Compound & Space group & System & Method & Remark & Result & lab value \\
\hline
molybdenum ditelluride & - & free-standing 2D crystal & DFT-PBEsol & - & average distance from each atom to its closest neighbor 2.706 Å; vertical height h between the lowest and highest atoms 3.611 Å; lattice parameter a 3.491 Å; average Te-site bond length (3 nearest neighbors) 2.706 Å & - \\
alpha-ferrous sulfate & Cmcm & spins alternating (110) planes & DFT-PBE & - & calculated band gap 0.19 eV & - \\
hexagonal graphite (carbon) & - & -0.8% biaxial strain in the (0001) plane & DFT (LDA) & - & atomic volume 8.4 A^3/atom & unstrained C (P63/mmc): volume = 8.82 Å³/atom (diffraction) \\
NbMoCSi & P3m1 & - & DFT-PBE & - & heat of formation -0.21 eV atom⁻¹ & - \\
rhombohedral magnesium bismuth titanium oxide MgBi2TiO6 & R3 & -0.8% biaxial strain in the (0001) plane & DFT (LDA) & - & electron effective mass 0.89 m0 & - \\
orthorhombic AuCuSn8 intermetallic & C222 & - & optB88-vdW & - & atomic volume 25.5 A^3/atom & - \\
trigonal ordered NbSe1.25Te0.75 & P3m1 & - & PBE+D3(BJ) & doubtful & mean density of states in a window of roughly ±0.4 eV centred on EF 0.777 states/eV per atom & - \\
marcasite-type OsP2 & Pnnm & -1% uniaxial strain along [100] & DFT-PBEsol & without LO-TO splitting & highest optical phonon frequency at Γ 540 cm^-1 & - \\
rhombohedral ordered Cd0.25Zn0.75S0.5Se0.5 & R3m & +2.4% biaxial strain in the (11-20) plane & DFT-PBEsol & - & atomic volume 22.7 A^3/atom & - \\
orthorhombic titanium tungsten oxide TiWO5 & Pmn21 & +1.6% biaxial strain in the (001) plane & DFT-PBE & - & largest O–ligand distance in the first coordination shell 2.028 Å; strain perpendicular to the (001) plane -1.253 % & - \\
orthorhombic TiTaCoAl intermetallic & Pmmm & +2.25% shear strain between [001] and [100] & DFT-PBEsol & - & mean density of states in a window of roughly ±0.2 eV centred on EF 1.048 states/eV per atom; average Fermi velocity 3.385 10⁵ m/s & - \\
orthorhombic SrH4O3 & Pmc21 & -1.6% biaxial strain in the (100) plane & optB88-vdW & - & E_strain 1.296 meV per atom; direction-averaged in-plane stress σip (positive for tension) -1.411 GPa & - \\